Computed values

Ni3Au2AgPb2 (space group Amm2, no. 38); PET-OMat-S (machine-learned potential); average volume per atom: 18.8 Å³ per atom
C16H10HgN4O2 (space group P-1, no. 2); HSE06+D3; average volume per atom: 10.5 Å³ per atom; vs lab value: volume = 10.44 Å³/atom (85 K, diffraction)
Hf4NiPd7Sn4 (space group P-43m, no. 215); DFT (PBEsol); average volume per atom: 17.1 Å³ per atom
cubic strontium nickelate; DFT (PBEsol); average volume per atom: 10.8 Å³ per atom
Au9AgIn2 (space group I4/mmm, no. 139), I4/mmm ordering, 67% unlike pairs; SevenNet-0 (machine-learned potential); average volume per atom: 18.7 Å³ per atom
ordered In2.5Al0.5N2As (space group P3m1, no. 156); DFT (r2SCAN); average volume per atom: 18.3 Å³ per atom
CoAuCuIn3 (space group P-3m1); DFT (PBEsol); average volume per atom: 19.0 Å³ per atom
YLu2NbO7 (space group Cmcm); DFT (PBEsol); average volume per atom: 12.5 Å³ per atom